Computed values

crystal & symmetry & case & expt. & method & remark & result \\
\hline
InGaBi$_2$ & R3m & - & - & optB86b-vdW & - & theoretical energy gap 0.00 eV \\
CuO & - & two-dimensional (2D) nanosheet, uniaxial ΔL/L$_0$ = -1.2% along the in-plane direction orthogonal to a shortest lattice vector & - & LDA & doubtful & strain energy per atom 1.480 meV/atom \\
AgFeS$_2$O$_8$ & C2/m & - & - & PET-OMat-S (machine-learned potential) & - & volume 14.1 Å³ per atom \\
Sn4SSe3 & Pmm2 & - & - & rev-vdW-DF2 & - & volumetric mass density 5.907 g/cm3; mean nearest-neighbour distance 2.705 angstrom; cell parameter a 4.226 angstrom; b 4.235 angstrom; unit cell dimension c 11.69 angstrom; avg. NN distance at the Sn site (5 neighbors) 2.940 angstrom \\
Ga2Al2N3As & P3m1 & +2% uniaxial strain along [11-20] & - & CHGNet 0.3.0 (machine-learned potential) & doubtful: it relaxed to a cell whose proportions differ from the given one's by over 8% & strain energy per atom 1.716 meV/atom; σ$_{uniaxial}$ (tensile > 0) 2.113 GPa \\
IrNi$_3$Si$_4$ & Pm & - & - & PBEsol & - & formation energy from the elements -0.63 eV per atom \\
HfZr$_2$TiO$_8$ & Cm & at 4 gigapascals & - & PET-MAD-S 1.6 (machine-learned potential) & - & volume 13.3 Å³ per atom \\
Mg$_{14}$AlGa & Amm2 & sheared by +4.5% between the [100] and [001] axes & - & r²SCAN & - & density of states within about 0.4 eV of the Fermi energy 0.355 states/eV per atom \\
β-Li$_3$PO$_4$ & Pmn2$_1$ & (100) biaxial strain, ε = -0.75% & unstrained Li3PO4 (γ, Pnma): band gap = 8.0 eV (single crystal) & HSE06@PBE & - & theoretical energy gap 7.75 eV \\
BeO & P42/mnm & +2% biaxial strain in the (001) plane, other dimensions held & - & PBEsol+D3 & - & strain energy per atom 6.767 meV/atom; average in-plane stress (tensile positive) 7.665 GPa \\
TiO$_2$ & Fm$\bar{3}$m & in the unit cell of HfO$_2$ & TiO2 (TiO2(B)): band gap = 3.0 eV (n-type) & HSE06 & - & theoretical energy gap 2.29 eV \\
VCuCl$_2$F & C2/m & at 6 gigapascals & - & HSE06 & - & highest spin magnetic moment among all atomic sites 2.613 Bohr magnetons \\
Ca3HfTiO7 & I4mm & - & - & PBEsol & - & hole effective mass (harmonic mean over directions) 1.326 m_e \\
MoWS$_4$ & P$\bar{6}$m2 & - & - & r²SCAN & doubtful: it includes the strain energy of another functional's geometry & formation energy from the elements -0.94 eV per atom \\
HfZrS$_3$O & Amm2 & - & - & SevenNet-l3i5 (machine-learned potential) & - & formation energy from the elements -1.87 eV per atom \\
WMoSe4 & P-6m2 & - & WMoSe4 (alloy, P63/mmc): smallest direct gap = 1.6 eV (80 K, reflectance) & HSEsol & - & theoretical minimum vertical band gap 1.818 eV \\